According to revPBE, O3-sodium cobalt oxide (space group R-3m) has a volume of 9.9 Å^3/atom. According to PET-OMat-S (machine-learned potential), ideal β-cristobalite GeO2 (space group Fd-3m) (-2% biaxial strain in the (110) plane) has a volume of 20.8 Å^3/atom. Measurements on unstrained GeO2 (P42/mnm) find a volume of 9.26 Å³/atom (diffraction). At the DFT (PBE) level, Sr2BiAsO6 (space group I4/m) ((001) biaxial strain, ε = -4.5%) shows a volume of 13.3 Å^3/atom. At the DFT (PBEsol) level, TaW2N3 (space group R32) (+2% biaxial strain in the (0001) plane) shows a volume of 10.6 Å^3/atom.